Computed values

Calculations on Ga2SbP (space group I-42d) (gap: HSE06, wavelength: 589, thickness: 500) with r2SCAN+rVV10 with independent particles and HSE06's gap, at long wavelengths yield a long-wavelength refractive index (IPA) of 3.36 and a static birefringence Δn (IPA) of 0.014.
With r2SCAN with independent particles and G0W0's gap, at long wavelengths, we obtain for Li2CaO2 (space group P-3m1) (gap: G0W0, wavelength: 193, thickness: 500) a long-wavelength refractive index (IPA) of 1.68 and a static birefringence Δn (IPA) of 0.002.
Calculations on cadmium sulphate (space group Cmcm) (gap: HSE06, wavelength: 589, thickness: 500) with r2SCAN with independent particles and HSE06's gap, at long wavelengths yield a long-wavelength refractive index (IPA) of 1.71 and a static birefringence Δn (IPA) of 0.017.
With r2SCAN with independent particles and HSE06's gap, at long wavelengths, we obtain for BaCu2S2 (space group C2/m) (gap: HSE06, wavelength: 589, thickness: 500) a long-wavelength refractive index (IPA) of 2.56 and a static birefringence Δn (IPA) of 0.184.
Experimentally, LaAlO3 (R-3c) has a refractive index of 2 (at 1240 nm, spectroscopic ellipsometry). Calculations on rhombohedral LaAlO3 (space group R-3c) (gap: HSE06, wavelength: 589, thickness: 500) with r2SCAN with independent particles and HSE06's gap, at long wavelengths yield a long-wavelength refractive index (IPA) of 2.02 and a static birefringence Δn (IPA) of 0.012.
With r2SCAN+rVV10 with independent particles and HSE06's gap, at long wavelengths, we obtain for rhombohedral CsGeCl3 (space group R3m) (gap: HSE06, wavelength: 589, thickness: 500) a long-wavelength refractive index (IPA) of 2.01 and a static birefringence Δn (IPA) of 0.039.
Calculations on Sr3BN3 (space group P4/mmm) (gap: HSE06, wavelength: 589, thickness: 500) with r2SCAN with independent particles and HSE06's gap, at long wavelengths yield a long-wavelength refractive index (IPA) of 2.24 and a static birefringence Δn (IPA) of 0.507.
With r2SCAN with independent particles and G0W0's gap, at long wavelengths, we obtain for GaAlSiO5 (space group P-1) (gap: G0W0, wavelength: 589, thickness: 500) a long-wavelength refractive index (IPA) of 1.68 and a static birefringence Δn (IPA) of 0.025.
With r2SCAN with independent particles and HSE06's gap, at long wavelengths, we obtain for PbLu3V4O16 (space group I-4) (gap: HSE06, wavelength: 589, thickness: 500) a long-wavelength refractive index (IPA) of 2.21 and a static birefringence Δn (IPA) of 0.150.
With r2SCAN+rVV10 with independent particles and HSE06's gap, at long wavelengths, we obtain for ScAlCO (space group P63mc) (gap: HSE06, wavelength: 589, thickness: 500) a long-wavelength refractive index (IPA) of 2.55 and a static birefringence Δn (IPA) of 0.213.